Simulation summary

1. MgZnGe2O6 (space group R3), neutral Zn vacancy, 40-atom cell, from the pure elements: PBEsol E_f 6.0 eV
2. Au₃Pt₃Mo₂ (space group P4mm): MACE-MPA-0 (machine-learned potential) volume 17 Å³ per atom
3. HfTe2 (space group P-3m1), sheet, 1 layer: PBE+D3(BJ) cleavage energy E_cl 0.5 J m-2
4. β-Ga₂O₃, (100) slab, 12.1 Å slab: HSE06@PBE electron affinity (EA) 4.8 eV; vs lab value: electron affinity = 4 eV (single crystal, (100) face, photoemission spectroscopy)
5. Zr₃Hf₃O₂ (space group P321): SCAN density of states within about 0.4 eV of the Fermi energy 0.567 states/eV per atom
6. Al₂Ga₃InN₆ (space group P4̄m2): SevenNet-l3i5 (machine-learned potential) Hill-averaged shear modulus G_H 85.86 GPa, aggregate Young's modulus Y (VRH) 219.5 GPa, elastic constant C11 315.5 GPa, elastic constant C12 49.70 GPa, elastic constant C13 132.9 GPa, elastic constant C33 224.3 GPa
7. B2 GaCo (space group Pm3̄m): PBE unit-cell edge length a 2.883 angstrom; vs lab value: a = 2.87 Å (CsCl (B2) type)
8. ε-SnAg₃ (space group Pmmn): PBE enthalpy of formation 0.0 eV atom⁻¹; vs lab value: formation enthalpy = -16.7 kJ/mol (ε, 298 K, nominal composition Ag0.744Sn0.256, tin solution calorimetry)
9. CdZn3S2Te2 (space group Cmm2): r2SCAN unit-cell edge length a 8.280 angstrom, b-axis lattice constant 8.372 angstrom, cell parameter along the c axis 5.834 angstrom
10. Sb₃GaSe₄Te₂ (space group Cm): r²SCAN+D3(BJ) enthalpy of formation -0.3 eV atom⁻¹
11. InYN₂ (space group P4/mmm), (110) slab, 7.2 Å slab: PBEsol (remark: doubtful) density of states within about 0.2 eV of the Fermi energy 0.080 states/eV per atom
12. wurtzite ZnS, (101̄0) slab, 13.3 Å slab: PBE electron affinity (EA) 3.8 eV; vs lab value: ZnS (phase not stated): electron affinity = 3.9 eV (300 K)
13. SnSi₃ (space group R3m), (112̄0) slab, film thickness: 8.1 Å, termination: H: RPBE computed minimum direct energy gap 1.229 eV
14. Cu₄Pt (space group Immm), (001) slab, 19.5 Å slab: PBE work function Φ 4.1 eV
15. PtRu₂ (space group Immm), (010) slab, 3.8 Å slab: r2SCAN density of states within about 0.2 eV of the Fermi energy 1.679 states/eV per atom
16. SiO₂, slab cut parallel to the (001) plane, approximately 9 Å thick, with S on the outermost O sites: r2SCAN electron affinity (EA) 4.0 eV